Simulation summary

Compound  Space group  System  Theory  Result  experimental value
C4H4N2O3  P-1  at 6 GPa  HSE06+D3  a 4.301 Å; b-axis length 6.780 Å; c lattice constant 6.707 Å; crystallographic density Dx 2.188 g/cm3; average nearest-neighbor distance 1.121 Å; minimum first-shell distance around N 1.036 Å  C4H4N2O3 (P-1): a = 4.62, b = 7.049, c = 7.345 Å (single crystal, 150 K, single-crystal X-ray diffraction, on the paper's own axes)
ordered In₀.₆Ga₀.₄Sb  C2/m  -  DFT (r2SCAN)  a 14.08 Å; b-axis length 4.184 Å; c lattice constant 10.31 Å; crystallographic density Dx 6.879 g/cm3; average nearest-neighbor distance 2.927 Å; lattice angle β of the conventional cell 119.7 °  -